Calculated properties

Ga2Al2As3Sb (Amm2)
functional: HSE06
computed E$_{gap}$: 0.88 eV

NaGaTe2 (P-4m2, #115)
functional: HSE12s
computed E$_{gap}$: 1.14 eV

HgCdSe$_{2}$ (#8), on the lattice of HgCdS2
functional: r²SCAN
computed E$_{gap}$: 0.63 eV

KSrCO$_{3}$F (#187)
functional: HSE06@PBE
computed E$_{gap}$: 5.95 eV
observed: optical gap = 6.36 eV (single crystal, UV transmission cut-off wavelength)